Calculated properties

1. CuPt<sub>4</sub>Ni<sub>3</sub> [P4/mmm, tetragonal], [001] axis strained by +3%, remaining dimensions unchanged: HSE06 calculated band gap 0.00 eV
2. Pt<sub>4</sub>Nb<sub>3</sub> [I4/mmm, tetragonal]: r²SCAN volume 16.6 A^3/atom
3. magnesium orthostannate (Mg<sub>2</sub>SnO<sub>4</sub>) [C2/m, monoclinic], under uniaxial strain of -0.75% in the [100] direction: RS-DDH calculated direct band gap 5.478 eV
4. Ag<sub>4</sub>SiGeS<sub>6</sub> [Cm, monoclinic], at a pressure of 4 GPa: r²SCAN lattice parameter a 7.097 Å, b lattice parameter 11.13 Å, unit cell dimension c 6.145 Å, density 4.964 g/cc, nearest-neighbor distance averaged over all atoms 2.231 Å, shortest Ag–neighbor distance in the first coordination shell 2.426 Å
5. CdCsAs<sub>3</sub>O<sub>6</sub> [R3, rhombohedral]: LDA (remark: doubtful: it includes the strain energy of another functional's geometry) enthalpy of formation -1.42 eV per atom
6. Al<sub>3</sub>Ti<sub>5</sub> [Cmmm, orthorhombic]: LDA (remark: doubtful: it includes the strain energy of another functional's geometry) enthalpy of formation -0.31 eV per atom
7. C54 titanium disilicide [Fddd, orthorhombic]: HSE06 calculated band gap 0.00 eV; vs measured: band gap 0 eV (a metal, no gap)
8. silicon disulfide (SiS<sub>2</sub>) [I4/mcm, tetragonal], with the lattice vectors of SiSe<sub>2</sub>: HSEsol calculated band gap 4.18 eV
9. Pt<sub>2</sub>SnS<sub>3</sub>Se<sub>3</sub> [P3m1, trigonal], -0.8% (0001) biaxial strain: rVV10 calculated direct band gap 0.785 eV
10. Y3ZrRh4 [P4/mmm], -1% biaxial strain in the (001) plane: r²SCAN (remark: doubtful) strain energy 3.104 meV/atom
11. Hf<sub>3</sub>GeN [Cmcm, orthorhombic], +1.6% (100) biaxial strain: r²SCAN lattice parameter a 3.368 Å, b lattice parameter 11.21 Å, unit cell dimension c 8.626 Å, density 12.69 g/cc, nearest-neighbor distance averaged over all atoms 2.351 Å, shortest N–neighbor distance in the first coordination shell 2.239 Å
12. RuY [Pm-3m, cubic], under uniaxial strain of -0.75% in the [111] direction: AM05 calculated band gap 0.00 eV
13. PdGdMg<sub>2</sub> [I4/mmm, tetragonal]: HSE12s calculated band gap 0.00 eV
14. Al<sub>12</sub>Y [Fm-3m, cubic]: HSE06 (remark: doubtful: it includes the strain energy of another functional's geometry) enthalpy of formation 0.30 eV per atom
15. Ga<sub>4</sub>In<sub>3</sub>P<sub>3</sub>Sb<sub>4</sub> [R3m, rhombohedral], at a pressure of 2 GPa: r²SCAN volume 26.7 A^3/atom
16. Co<sub>6</sub>Pd [C2/m, monoclinic]: PBEsol magnetization M 1.46 μB/atom